Task: estimate the PET-OMat-S (machine-learned potential) result for Ge3P4 (#176).
Answer: cell volume per atom 24.1 Å³/atom

Q: What does PBEsol give for ScAuSi (#187) (-0.5% biaxial strain parallel to (0001))?
A: The cell volume per atom is 17.2 Å³/atom.
Experiment gives unstrained ScAuSi (P-6m2) a volume of 17.42 Å³/atom (diffraction).

Q: What does r2SCAN+rVV10 give for hexagonal BN (+3% biaxial strain parallel to (0001))?
A: The E_strain is 51.24 meV/atom and the average in-plane stress (tensile positive) is 29.25 GPa.

Task: estimate the PET-MAD-S 1.6 (machine-learned potential) result for WHfO4 (#14).
Answer: wavenumber of the lowest-lying optical phonon at the Brillouin zone centre (negative if imaginary) -73.74 cm⁻¹

Task: estimate the MACE-MPA-0 (machine-learned potential) result for NbMo3Se8 (#44) (remark: doubtful: it includes the strain energy of another functional's geometry).
Answer: formation energy -0.68 eV atom⁻¹

Q: What does WC give for Nb3S4 (#176)?
A: The calculated band gap is 0.00 eV.
In experiments on it, the band gap is 0 eV (a metal, no gap).

Task: estimate the PBEsol result for Ga2BP3 (#44) (+1.5% biaxial strain parallel to (001)).
Answer: wavenumber of the lowest-lying optical phonon at the Brillouin zone centre (negative if imaginary) 105.0 cm⁻¹

Q: What does PET-OMat-S (machine-learned potential) give for Na2PdC2 (#164) (-1% biaxial strain parallel to (0001))?
A: The E_strain is 0.851 meV/atom and the average in-plane stress (tensile positive) is -0.752 GPa.

Q: What does PBE give for BaSrZr2O6 (P4/mmm) (remark: doubtful: it includes the strain energy of another functional's geometry)?
A: The formation energy is -3.47 eV atom⁻¹.

Task: estimate the PBEsol result for RbLiMn3O6 (#5).
Answer: calculated density 4.372 g/cm³, average nearest-neighbor distance 1.989 Å, a 5.386 Å, b 8.485 Å, lattice parameter c 6.075 Å and conventional unit cell angle β 104.9 °

Q: What does B3LYP give for Pb3ZrTi2O9 (#99) (+1.5% biaxial strain parallel to (001))?
A: The calculated minimum direct band gap is 4.144 eV.

Task: estimate the PBE result for CdZnSe2 (#156).
Answer: calculated band gap 0.65 eV
In experiments on CdZnSe2 (alloy, F-43m), the band gap is 2.1 eV (experimental value quoted from Adachi's 2009 compilation).